First-principles data

## LuH₂O₂Cl (space group P2₁/m)
PBEsol results
remark: without LO-TO splitting
maximum zone-center phonon frequency (no LO-TO splitting): 3527 cm⁻¹

## AgSnSb (space group F-43m)
r2SCAN results
remark: without LO-TO splitting
maximum zone-center phonon frequency (no LO-TO splitting): 104 cm⁻¹

## LaAgCdSb₂ (space group P3m1), P = 1 GPa
PET-OMat-S+D3(BJ) (machine-learned potential) results
remark: without LO-TO splitting
maximum zone-center phonon frequency (no LO-TO splitting): 150 cm⁻¹

## Hf5TiS6 (space group P-62m), +2% biaxial strain in the (0001) plane, other dimensions held
HSE06 results
remark: without LO-TO splitting
maximum zone-center phonon frequency (no LO-TO splitting): 346 cm⁻¹

## YPdHgGe2 (space group I-4m2), on the lattice of YPdZnGe2
HSE06 results
remark: without LO-TO splitting
maximum zone-center phonon frequency (no LO-TO splitting): 336 cm⁻¹

## Na₄Au₂PSb (space group Amm2)
PET-OMat-S (machine-learned potential) results
remark: without LO-TO splitting
maximum zone-center phonon frequency (no LO-TO splitting): 308 cm⁻¹

## CsAgAsCl₆ (space group C2), +1% axial strain in the [001] direction
HSE03 results
remark: without LO-TO splitting
maximum zone-center phonon frequency (no LO-TO splitting): 321 cm⁻¹

## Rh3In (space group Pm-3m), on the lattice of Pt3In
PBEsol results
remark: without LO-TO splitting
maximum zone-center phonon frequency (no LO-TO splitting): 186 cm⁻¹

## LiTi₂Ir₃ (space group P4/mmm)
HSE06 results
remark: without LO-TO splitting
maximum zone-center phonon frequency (no LO-TO splitting): 561 cm⁻¹

## Bi₄O₇ (space group P1̄), biaxially strained by -1.5% in the (100) plane
r2SCAN results
remark: without LO-TO splitting
maximum zone-center phonon frequency (no LO-TO splitting): 666 cm⁻¹

## NbAgCo3Ni (space group R3m), +0.75% biaxial strain in the (0001) plane
CHGNet 0.3.0 (machine-learned potential) results
remark: without LO-TO splitting
maximum zone-center phonon frequency (no LO-TO splitting): 268 cm⁻¹

## Ba₄SrTe₅ (space group R3̄m)
r2SCAN results
remark: without LO-TO splitting
maximum zone-center phonon frequency (no LO-TO splitting): 144 cm⁻¹

## ScAl₅N₆ (space group P4̄m2)
PET-MAD-S 1.6 (machine-learned potential) results
remark: without LO-TO splitting
maximum zone-center phonon frequency (no LO-TO splitting): 836 cm⁻¹

## MoP (space group P63/mmc)
HISS results
remark: without LO-TO splitting
maximum zone-center phonon frequency (no LO-TO splitting): 479 cm⁻¹
lab value: MoP (P-6m2): highest zone-centre phonon = 409 cm⁻¹ (single crystal, Raman at room temperature)

## Na₂Li₂BaP₂ (space group R3̄m)
PBEsol results
remark: without LO-TO splitting
maximum zone-center phonon frequency (no LO-TO splitting): 357 cm⁻¹

## Se (space group C2/m)
rVV10 results
remark: without LO-TO splitting
maximum zone-center phonon frequency (no LO-TO splitting): 353 cm⁻¹
lab value: Se (P3221): highest zone-centre phonon = 237 cm⁻¹ (Raman-active A1 mode)